DFT results

Formula; Space group; System; Functional; Remark; Result; measured
CoPt3GeSi3; Pm; -; DFT-PBE; -; "minimum first-shell distance around Ge 2.374 Å; longest Ge bond length in the first coordination shell 2.772 Å"; -
ZrO2; P42/nmc, tetragonal; [001] axis strained uniaxially by -1.5%; DFT-PBEsol; -; atomic volume 11.0 Å³ per atom; unstrained ZrO2 (P42/nmc): volume 11.13 Å³/atom (diffraction)
CrAuO2; C2/m, monoclinic; -; DFT (LDA); -; total magnetic moment per atom 0.00 μB per atom; -
antimonselite (Sb2Se3); -; -2.25% equibiaxial strain in (100); r²SCAN+D3(BJ); -; atomic volume 27.0 Å³ per atom; unstrained Sb2Se3 (Pnma): volume 26.92 Å³/atom (diffraction)
Cd5STe4; R3m, rhombohedral; keeping the Hg5STe4 lattice; DFT-PBE; -; "average nearest-neighbour interatomic distance 2.792 Å; ⟨d⟩ from the Cd site to its 4 NNs 2.831 Å"; -
NbSiC2; P3m1, trigonal; [0001] axis strained uniaxially by -1.2%; DFT-r2SCAN; -; "a-axis lattice constant 3.216 Å; cell parameter along the c axis 16.26 Å; density 4.960 g cm⁻³; average nearest-neighbour interatomic distance 1.953 Å; minimum first-shell distance around C 1.874 Å; longest C bond length in the first coordination shell 2.160 Å"; -
C54 TiSi2; -; (001) in-plane biaxial strain of +3%, no out-of-plane cell relaxation; DFT-PBEsol; -; "average nearest-neighbour interatomic distance 2.548 Å; minimum first-shell distance around Ti 2.558 Å; longest Ti bond length in the first coordination shell 2.825 Å"; -
Cu3Co3La2; Pmmm, orthorhombic; (001) in-plane biaxial strain of +2.4%, no out-of-plane cell relaxation; DFT (LDA); doubtful; "density of states within about 0.2 eV of the Fermi energy 0.686 states/eV per atom; energy difference ΔE with respect to the unstrained lattice 9.994 meV/atom; ⟨σ∥⟩ (tension positive) 5.395 GPa"; -
rock-salt HgS; Fm-3m, cubic; -; DFT-PBEsol; -; "longitudinal wave velocity of the polycrystalline aggregate 3.402 km/s; transverse wave speed cT in a polycrystalline solid 1.466 km/s; θD from the mean sound velocity 180.5 K"; "HgS (cinnabar, P3121): longitudinal speed of sound 2.4 km/s, transverse speed of sound 1.27 km/s; HgS (phase not stated): Debye temperature 152 K (calorimetric, extrapolated to 0 K)"
Pb2Cs2Cl3Br3; P-4m2, tetragonal; -; DFT-PBEsol; -; hole effective mass mh* harmonically averaged over directions 0.155 m_0; -
Mo4Se5Te3; P3m1, trigonal; +1.2% equibiaxial strain in (0001); PET-OMat-S+D3(BJ) (machine-learned potential); -; atomic volume 21.7 Å³ per atom; -
Ni4GeSi3; R3; -; TPSS; -; density of states within about 0.2 eV of the Fermi energy 0.353 states/eV per atom; -
cubic perovskite CoRbF3; -; -; DFT-PBE; -; largest local spin magnetic moment μ_spin 2.576 μ_B; CoRbF3 (phase not stated): ordered moment 3 μB (for Co, 4.2 K)
Na4SiCO6; C2, monoclinic; -; LAK; doubtful: it includes the strain energy of another functional's geometry; formation enthalpy -2.11 eV/atom; -
AlLi2Ti; Fm-3m, cubic; -; DFT-PBEsol; -; "stiffness matrix element C44 77.02 GPa; νH 0.185; longitudinal wave velocity of the polycrystalline aggregate 7.092 km/s; transverse wave speed cT in a polycrystalline solid 4.410 km/s; θD from the mean sound velocity 593.9 K"; -
Sn2NbScF6; Amm2, orthorhombic; -; r²SCAN+rVV10; -; formation enthalpy -2.49 eV/atom; -